Simulation summary

[HSE03] Sr2ZrTiN4 [P4mm]: calculated smallest direct gap = 1.793 eV
[evGW0@r²SCAN] AgGaSTe [I2₁2₁2₁], using the AgInSTe cell parameters: calculated smallest direct gap = 1.172 eV
[PBEsol] Al₃As₂Sb [I-4m2], at p = 4 GPa: calculated smallest direct gap = 1.218 eV
[HSE06] KRhSe₂ [R3m], biaxially strained by +1.5% in the (0001) plane: calculated smallest direct gap = 1.901 eV, energy relative to the unstrained cell = 4.349 meV/atom, mean in-plane stress, positive in tension = 2.007 GPa
[evGW0@r²SCAN] Ba₄PbO₅ [I4], (001) in-plane biaxial strain of +3%, no out-of-plane cell relaxation: calculated smallest direct gap = 3.881 eV
[optB88-vdW] CdMg3O4 [P-4m2]: calculated smallest direct gap = 1.761 eV
[PBEsol0] K3RbZnAs2 [R3m]: calculated smallest direct gap = 1.996 eV
[DSH] YBiOS2 [Ima2]: calculated smallest direct gap = 2.462 eV
[HSE06] CdP₄ [P2₁/c]: calculated smallest direct gap = 1.248 eV; vs expt.: band gap 1.0 eV (monoclinic)
[HSE06] LaInTe₂ [R3m], +2% axial strain along [11-20] at fixed cross-section: calculated smallest direct gap = 2.041 eV
[r2SCAN] LiO [P4₂/mnm], -1.6% [100] uniaxial strain: calculated smallest direct gap = 4.244 eV; vs expt.: unstrained LiO (P63/mmc): optical gap 3.0 eV (powder, 295 K, UV/Vis diffuse reflectance)
[PBEsol] CaTaNO2 [P4mm] (remark: doubtful: two programs disagree under PBEsol): calculated smallest direct gap = 1.609 eV; vs expt.: CaTaNO2 (orthorhombic perovskite, Pnma): band gap 2.4 eV (powder, diffuse reflectance)
[evGW0@PBEsol] Be₃CdZn₂Se₆ [P3m1]: calculated smallest direct gap = 2.491 eV
[TASK] NaAlSnTeSe₃ [P1]: calculated smallest direct gap = 2.670 eV
[LC-ωPBE] Zn₆S₅Te [P3m1]: calculated smallest direct gap = 5.919 eV
[DD-RSH-CAM] RbBeP [P-6m2], using the RbBeAs cell parameters: calculated smallest direct gap = 2.049 eV
[LDA] Ca₂ScAgO₄ [P4/mmm]: calculated smallest direct gap = 2.215 eV
[PBEsol0] InAl₂As₃ [Imm2]: calculated smallest direct gap = 2.441 eV
[GW (G0W0@PBE)] SrZn₂P₂ [P-3m1]: calculated smallest direct gap = 1.626 eV; vs expt.: smallest direct gap 1.89 eV (powder, diffuse reflectance)
[DD-RSH-CAM] TaNO [C2/m]: calculated smallest direct gap = 4.059 eV; vs expt.: smallest direct gap 2.59 eV (powder, optical)
[HSE12+SOC] InGaS3 [Cmc21], -0.75% biaxial strain in the (010) plane: calculated smallest direct gap = 3.381 eV; vs expt.: unstrained InGaS3 (P61): band gap 2.73 eV (imaging spectroscopic ellipsometry)
[HSE06] RbCsIn2Se4 [P-6m2], on the lattice of RbCsSc2Se4: calculated smallest direct gap = 2.271 eV
[HISS] Ag₂HgGeTe₄ [I-4]: calculated smallest direct gap = 0.955 eV
[HSE06] KLiZnSe₂ [I-4m2], using the KLiZnS₂ cell parameters: calculated smallest direct gap = 3.300 eV